HSE03 predicts that a (001)-oriented surface of SrTeO₄ in C2/c, monoclinic (4.1 Å thick) has a theoretical Eg of 2.98 eV.
DFT-HSE06 gives a (100)-oriented surface of Ru₄Ni₃ in C2/m, monoclinic (8.5 Å thick) a theoretical Eg of 0.00 eV.
r2SCAN+rVV10 gives a (001)-oriented surface of WMo₂O₆ in P4₂/mnm, tetragonal (12.1 Å thick) a theoretical Eg of 0.00 eV.
DFT-HSE06 predicts that the (111) surface of Ni6Zn2N in Fm-3m (8.3 Å film) has a theoretical Eg of 0.00 eV.
DFT-HSE06 predicts that a (112̄0)-oriented surface of hexagonal Gd₂O₂S (3.8 Å thick) has a theoretical Eg of 3.61 eV. Measurements on bulk Gd2O2S (P-3m1) find an optical gap of 4.6 eV (roughly, at an unstated temperature).
DFT (LDA) predicts that a (112̄0)-oriented surface of Cu₃Sn in P6₃/mmc, hexagonal (11.0 Å thick) has a theoretical Eg of 0.00 eV. Experiment gives bulk Cu3Sn (phase not stated) a band gap of 0 eV (a metal, no gap).
DFT-HSE06 gives a two-dimensional crystal of NiNb₂S₆ in C2/m, monoclinic (2 layers thick) a theoretical Eg of 0.00 eV.
HSE12 gives Hf₂Zr₆ON in Fm3̄m, cubic a theoretical Eg of 0.00 eV.
HISS gives a (110)-oriented surface of HfTiCu in P4/nmm, tetragonal (6.5 Å thick) a theoretical Eg of 0.00 eV.
HISS predicts that a (112̄0)-oriented surface of Sc₂InSe in R3̄m, rhombohedral (5.4 Å thick) has a theoretical Eg of 0.00 eV.
DFT-HSE06 predicts that a (101̄1) thin film of VSn (film thickness ~8 Å) has a theoretical Eg of 0.00 eV.
HISS predicts that a (101̄1)-oriented surface of Pt₂PdIn₄ in R3̄m, rhombohedral (3.6 Å thick) has a theoretical Eg of 0.00 eV.